Simulation summary

According to PET-OMAD-S (machine-learned potential), an atomically thin sheet of SnSb$_{2}$Te$_{4}$ has a softest optical mode frequency at q = 0 (negative if unstable) of 30.65 cm⁻¹.
Experimentally, unstrained K1.5Na0.5SO4 (P-3m1) has a refractive index of 1.494 (powder, at 589 nm, in the basal plane, grain immersion). According to DFT-PBEsol, ordered K$_{1.5}$Na$_{0.5}$SO$_{4}$ in P$\bar{3}$m1, #164 (ε$_{biax}$ = -1.2% in the (10$\bar{1}$0) plane) has a softest optical mode frequency at q = 0 (negative if unstable) of 40.58 cm⁻¹, an average high-frequency dielectric constant of 2.389 and an orientationally averaged refractive index in the long-wavelength limit of 1.546.
At the rev-vdW-DF2 level, an atomically thin sheet of Sb$_{2}$Se$_{2}$Te (biaxial in-plane strain ε = +4.5%) shows a softest optical mode frequency at q = 0 (negative if unstable) of 38.69 cm⁻¹.
At the MACE-MPA-0 (machine-learned potential) level, SnSe$_{2}$ in I$\bar{4}$2d, #122 (at the lattice parameters of GeSe$_{2}$) shows a softest optical mode frequency at q = 0 (negative if unstable) of 46.51 cm⁻¹.
According to MACE-MPA-0 (machine-learned potential), Cu3Au-type ZrIr$_{3}$ (ε$_{biax}$ = -0.5% in the (001) plane) has a softest optical mode frequency at q = 0 (negative if unstable) of 101.2 cm⁻¹.
At the DFT-PBEsol level, WGe$_{2}$ in I4/mmm, #139 (under 4.5 GPa pressure) shows a softest optical mode frequency at q = 0 (negative if unstable) of 179.2 cm⁻¹.
At the DFT-PBE level, Ta$_{2}$O$_{5}$ in Cmmm, #65 (ε_[100] = +3%, uniaxial) shows a softest optical mode frequency at q = 0 (negative if unstable) of -72.69 cm⁻¹.
At the WC level, ordered Ta$_{0.5}$Nb$_{0.5}$Al$_{3}$ in Cmmm, #65 shows a softest optical mode frequency at q = 0 (negative if unstable) of 145.1 cm⁻¹.
In the lab, unstrained CdF2 (Fm-3m) shows a refractive index of 1.5726 (at 632.8 nm). In the lab, unstrained CdF2 (fluorite, Fm-3m) shows an electronic permittivity of 2.4 (80 K). At the DFT-PBEsol level, fluorite CdF$_{2}$ in Fm$\bar{3}$m, #225 (ε_[110] = -1.5%, uniaxial) shows a softest optical mode frequency at q = 0 (negative if unstable) of 212.8 cm⁻¹, an average high-frequency dielectric constant of 2.866 and an orientationally averaged refractive index in the long-wavelength limit of 1.693.
According to DFT-PBE, YInB$_{2}$N$_{4}$ in Cm, #8 has a softest optical mode frequency at q = 0 (negative if unstable) of 68.98 cm⁻¹.
According to EAM (force field), ordered Zr$_{0.5}$Ti$_{0.5}$Cu in Pmma, #51 (remark: doubtful: it relaxed to a cell whose proportions differ from the given one's by over 8%) has a softest optical mode frequency at q = 0 (negative if unstable) of 20.76 cm⁻¹.
According to r2SCAN+D3(BJ), ZrS$_{3}$ in P2$_{1}$/m, #11 (ε$_{biax}$ = -2% in the (001) plane) has a softest optical mode frequency at q = 0 (negative if unstable) of 83.02 cm⁻¹.
According to SevenNet-0 (machine-learned potential), Sr$_{3}$CaHF$_{7}$ in Amm2, #38 has a softest optical mode frequency at q = 0 (negative if unstable) of 82.71 cm⁻¹.
According to RPBE, ScInO$_{3}$ in R3c, #161 has a softest optical mode frequency at q = 0 (negative if unstable) of 128.0 cm⁻¹.
At the PBE+D3(BJ) level, cubic perovskite RbCaBr$_{3}$ shows a softest optical mode frequency at q = 0 (negative if unstable) of 18.91 cm⁻¹.
According to GFN1-xTB (tight binding), an atomically thin sheet of ordered W$_{0.5}$Mo$_{0.5}$Se$_{2}$ (uniaxial ΔL/L$_{0}$ = +1.5% along the in-plane direction orthogonal to a shortest lattice vector) has a softest optical mode frequency at q = 0 (negative if unstable) of 87.83 cm⁻¹.